Calculated properties

Within WC, SrHfSb₂Se₂ (P4mm, tetragonal) is found to have a mean atomic volume of 25.0 Å³ per atom.

Within DFT-r2SCAN, AlB2PAs2 (P3m1) is found to have a mean atomic volume of 15.9 Å³ per atom.

Within MACE-MPA-0 (machine-learned potential), NaLaZr2O6 (Amm2) is found to have a mean atomic volume of 14.6 Å³ per atom.

Within DFT-PBEsol, Ga₂O₃ (P3̄m1, trigonal) is found to have a mean atomic volume of 10.7 Å³ per atom. Experimentally, Ga2O3 (C2/m) has a volume of 10.44 Å³/atom (273 K, diffraction).

half-Heusler MgCuSb (under biaxial strain of +0.75% in the (001) plane) was studied in PET-MAD-S 1.6 (machine-learned potential), where its mean atomic volume equals 19.8 Å³ per atom. In the lab, unstrained MgCuSb (F-43m) shows a volume of 19.55 Å³/atom (diffraction).

NdOBr (P4/nmm, tetragonal) was studied in DFT-PBEsol (remark: not the ground state), where its mean atomic volume equals 19.5 Å³ per atom. In experiments on it, the volume is 20.49 Å³/atom (diffraction).

Within DFT-PBE, Nb2O5 (Cmmm) is found to have a mean atomic volume of 14.0 Å³ per atom. Experimentally, Nb2O5 (C2/c) has a volume of 11.91 Å³/atom (diffraction).

Within DFT-PBEsol, CoCu₃Al₅ (P2/m, monoclinic) is found to have a mean atomic volume of 15.2 Å³ per atom.

Within DFT-PBEsol, LiZnAuSn (F-43m) (at 6 GPa) is found to have a mean atomic volume of 16.1 Å³ per atom.

VTaSe₄ (P6̄m2, hexagonal) (ferromagnetic order) was studied in PBE+D3(BJ), where its mean atomic volume equals 20.4 Å³ per atom.

YPtBi (F4̄3m, cubic) (uniaxial [111] strain of -1%) was studied in DFT-PBE, where its mean atomic volume equals 25.5 Å³ per atom.

Within DFT-PBEsol, Pt₄Ni₂Ge₃ (Amm2, orthorhombic) is found to have a mean atomic volume of 14.3 Å³ per atom.

Within rev-vdW-DF2, Zn₂PBr (R3m, rhombohedral) is found to have a mean atomic volume of 24.2 Å³ per atom.

ordered GaTe₀.₅Se₀.₅ (R3m, rhombohedral) (under 2 GPa) was studied in SevenNet-0+D3(BJ) (machine-learned potential), where its mean atomic volume equals 25.5 Å³ per atom.

half-Heusler MgAuSn (F-43m) was studied in PET-OMat-S (machine-learned potential), where its mean atomic volume equals 23.1 Å³ per atom. In the lab, MgAuSn (F-43m) shows a volume of 21.95 Å³/atom (diffraction).

Mg2Sn2GeO8 (C2/m) was studied in DFT-r2SCAN, where its mean atomic volume equals 12.4 Å³ per atom.